1. Sr4MoVO8 (#65), neutral missing strontium atom (Va_Sr) (site 1 of 2), supercell size: 28 atoms: HSE D(E) averaged from about 0.4 eV below to about 0.4 eV above E_F 0.016 states/eV per atom, total magnetic moment per cell 4 μB, maximum atom-resolved spin moment 0.995 μB
2. In2ZrI6 (#148), free-standing 2D crystal, 2-layer slab: r²SCAN+rVV10 CBM depth below vacuum 4.18 eV
3. PrNi2In (#51): r²SCAN net spin moment 0.54 Bohr magnetons per atom
4. CaPb (#123): GGA-PBEsol (remark: doubtful) ⟨v_F⟩ 9.253 10⁵ m/s
5. Rb3Na6Sb2AsO12 (#23): DD-RSH-CAM calculated E_g 7.00 eV
6. Ta4W, (100)-cut slab, film thickness ~7 Å, {210}-oriented with respect to the parent cubic axes: HSE calculated E_g 0.00 eV
7. CsGaH4 (#62), tin dopant on a gallium site (Sn_Ga), Sn doping level: 12.5%: r²SCAN a 10.12 Å, b-axis lattice constant 5.817 Å, cell length c 7.913 Å, average distance from the dopant site to its 4 nearest neighbors 1.827 Å, volume change per atom 0.390 %
8. Ag2Cu7 (110) surface (#139), slab thickness = 3.9 Å: r²SCAN average nearest-neighbor distance ⟨d_NN⟩ 2.450 Å, slab thickness d between the centres of the outermost atoms 2.036 Å, shortest interatomic distance d_min 2.379 Å
9. HfTe2 (hafnium(IV) telluride) (#164), neutral missing tellurium atom (v_Te), -2.4% biaxial strain in the (0001) plane, 27-atom supercell: optB88-vdW (remark: doubtful) D(E) averaged from about 0.4 eV below to about 0.4 eV above E_F 0.432 states/eV per atom
10. Hf2N (dihafnium nitride) (#58), neutral nitrogen self-interstitial (N_i), supercell size: 24 atoms: HSE D(E) averaged from about 0.4 eV below to about 0.4 eV above E_F 0.298 states/eV per atom
11. Sr2SnO4 (Cmce), Br substituting for O (4-fold site), 1 in 16: HSE calculated largest spacing between adjacent energy levels near the Fermi level 3.107 eV, calculated ε(lowest unoccupied) − ε(highest occupied) 0.000 eV [measured: undoped Sr2SnO4 (Cmce): optical gap = 4.6 eV (roughly, at an unstated temperature, by optical absorption)]
12. GeO (Pmn21): DFT-LDA (remark: doubtful: it includes the strain energy of another functional's geometry) E_form -1.37 eV/atom [measured: GeO (phase not stated): formation enthalpy = -262 kJ/mol, or -1.36 eV/atom (298 K)]
13. LiScI4 (C2/m), sheet, 4 layers: DFT-LDA energy of cleavage 0.19 J/m²
14. Hf5N4 (100) surface (#87), slab thickness = 10.6 Å: r²SCAN+SOC D(E) averaged from about 0.2 eV below to about 0.2 eV above E_F 0.466 states/eV per atom
15. TaCo6Si6 (10-11) surface (#191), slab thickness = 7.3 Å: GGA-PBEsol surface energy per unit area 2.38 J/m²
16. Au2AgSn4 (R-3m): PET-OMat-S (machine-learned potential) shear modulus (VRH average) 11.11 GPa, Young's modulus (Voigt–Reuss–Hill average) 31.46 GPa, elastic stiffness coefficient c11 75.33 GPa, elastic stiffness coefficient c12 60.76 GPa, elastic stiffness coefficient c13 49.01 GPa, elastic stiffness coefficient c33 93.48 GPa